Calculated properties

Formula & Symmetry & Case & Method & Volume [Å³ per atom] & observed \\
\hline
Br6TiZn & R-3 & - & PBEsol & 25 & - \\
O2Se & Pmc2_1 & (010) in-plane biaxial strain of +2% & HSE06+D3 & 15 & unstrained O2Se (P42/mbc): volume = 14.75 Å³/atom (286 K, diffraction) \\
Fe8GaP4 & I4/m & - & PBEsol & 12 & - \\
TiNb2 & P63/mmc & - & PET-OMat-S (machine-learned potential) & 19 & - \\
Pd3Si4 & C2/m & - & r2SCAN & 16 & - \\
Hf2Mn & I4/mmm & - & r2SCAN & 18 & - \\
SSn3 & Pmm2 & (001) in-plane biaxial strain of +3% & PET-OMAD-S (machine-learned potential) & 27 & - \\
Pd3SSe4Sn & P3m1 & - & r2SCAN+rVV10 & 20 & - \\